BaFe2(P2O7)F2 (Pmmn): calculated and measured properties

### Volume
| source | value | notes |
|---|---|---|
| experiment | 13.35 Å³/atom | diffraction |
| r2SCAN+U | 13.39 Å³/atom | calculated |